Calculated properties

Formula  Symmetry  Case  lab value  Method  Remark  Result
VMo3S7Se  P3m1  -  -  HSE06+D3(BJ)  -  formation energy -1.0 eV/atom
tetragonal Nb2YKO6  I-42m  -  -  DFT (LDA)  doubtful: it includes the strain energy of another functional's geometry  formation energy -3.0 eV/atom
tetragonal ZrSrSb  I4/mmm  (001)-plane biaxial strain: +1.2%  -  DFT-r2SCAN  -  lattice parameter a 4.544 Å; unit cell dimension c 17.55 Å; mass density 5.512 g/cm3; ⟨d_NN⟩ 3.175 Å; d_min(Sb–first shell) 3.092 Å; longest Sb–X distance (X = first-shell neighbor) 3.658 Å
tetragonal PdIr  I41/amd  -  -  SevenNet-0 (machine-learned potential)  without LO-TO splitting  top zone-centre optical mode 173 1/cm
monoclinic ordered HfTa3Si0.5Ge1.5  C2  -  -  DFT-r2SCAN  -  average volume per atom 17 Å^3/atom
r-Al2Ti  -  (001)-plane biaxial strain: -1.5%  unstrained Al2Ti (I41/amd): density = 3.512 g/cm³ (X-ray density); unstrained Al2Ti (η, HfGa2 type, I41/amd): a = 3.971 Å  DFT-r2SCAN  -  lattice parameter a 3.890 Å; unit cell dimension c 24.35 Å; mass density 3.672 g/cm3; ⟨d_NN⟩ 2.714 Å; d_min(Ti–first shell) 2.716 Å; longest Ti–X distance (X = first-shell neighbor) 3.005 Å
orthorhombic Ti2WZrSi4  Pmmm  -  -  PET-OMat-S (machine-learned potential)  -  lowest zone-center optical phonon frequency (negative if imaginary) -100.9 1/cm
tetragonal SnNiAu2  P4/nmm  -  -  DFT-HSE06  doubtful: it relaxed to a cell whose proportions differ from the given one's by over 8%  mean density of states in a window of roughly ±0.2 eV centred on E_F 0.305 states/eV per atom; elastic constant C11 155.4 GPa; elastic constant C12 111.5 GPa; elastic constant C13 142.4 GPa; elastic constant C33 120.9 GPa; elastic constant C44 4.10 GPa
tetragonal Ti2Sr2Sb2OF2  I4/mmm  -  -  DFT-PBEsol  -  average volume per atom 19 Å^3/atom
LaHfNO2  Pmma  at 2.5 GPa  LaHfNO2 (Pnma) at ambient pressure: band gap = 3.35 eV  optB88-vdW  -  calculated band gap E_g 1.4 eV
atokite (SnPd3)  -  -  -  PET-OMAD-S (machine-learned potential)  -  Voigt–Reuss–Hill shear modulus 63.54 GPa; isotropic Young's modulus in the Voigt–Reuss–Hill (VRH) scheme 169.4 GPa; elastic constant C11 235.3 GPa; elastic constant C12 136.1 GPa; elastic constant C44 75.03 GPa; ν_VRH 0.333
tetragonal Co2NiTi  P4/mmm  2.5 GPa  -  SCAN  doubtful  average volume per atom 11 Å^3/atom
tetragonal Ru2V2Ti2TaZr  P-4m2  -  -  optB88-vdW  -  mean density of states in a window of roughly ±0.4 eV centred on E_F 1.127 states/eV per atom; maximum local spin moment 1.222 Bohr magnetons
hexagonal GeHF3  P63  8 GPa  -  HSE06+D3  -  calculated minimum direct band gap 8.891 eV; m_h* (harmonic average over directions) 2.199 m_e
CoPtNiSi3  Pmm2  -2.4% uniaxial strain along [100]  -  DFT-PBEsol  -  average volume per atom 13 Å^3/atom
rhombohedral Au2LuLaO6  R32  -  -  DFT-r2SCAN  -  calculated band gap E_g 0.0 eV